Computed values

* Cd3TeS2 (Cmc21), +1.2% uniaxial strain along [100]: Stillinger-Weber (force field) energy relative to the unstrained cell 1.014 meV/atom, uniaxial stress, positive in tension 0.983 GPa
* Bi5SbS9, 2D sheet: r2SCAN+D4 computed band gap 1.16 eV
* TaV4WC6 (P-6): PBE density of states within about 0.4 eV of the Fermi level 0.862 states/eV per atom
* BaSrTi2O6 (P4/mmm), -1% biaxial strain in the (110) plane: r²SCAN volume 12.2 Å³ per atom
* tetragonal HfSnO4 (I41/a): PET-OMAD-S (machine-learned potential) volume 11.2 Å³ per atom
* rhombohedral ordered Mg0.5Zn0.5O (R3m): PBE mean electron mass 0.25 electron masses
* cubic LiCrRu2 (Fm-3m): WC density of states within about 0.2 eV of the Fermi level 0.818 states/eV per atom, mean Fermi velocity 3.462 10⁵ m/s
* orthorhombic NiFe (Pmmn), under biaxial strain of -2% in the (001) plane: PBEsol lattice constant a 2.454 Å, lattice constant b 3.334 Å, lattice constant c 5.175 Å, density 8.984 g/cm³, mean distance to the nearest neighbour 2.413 Å, shortest distance from Fe to its first shell of neighbours 2.413 Å [expt.: unstrained NiFe (tetrataenite, P4/mmm): density 8.28 g/cm³]
* orthorhombic TiVMn2B2 (Fmm2), [010], [100] shear strain component = +4.5%: r²SCAN density of states within about 0.2 eV of the Fermi level 0.624 states/eV per atom, spin polarisation near the Fermi level 0.59 %, largest spin moment on one atom 1.919 μB
* orthorhombic Pd2Cu (Cmcm), external pressure of 8 GPa: PBE density of states within about 0.2 eV of the Fermi level 0.923 states/eV per atom
* L12 Fe3Pt: PBEsol volume 12.5 Å³ per atom [expt.: volume 12.97 Å³/atom (diffraction)]
* orthorhombic Ba2SrTi3O9 (Cmmm): HSE03 computed band gap 2.95 eV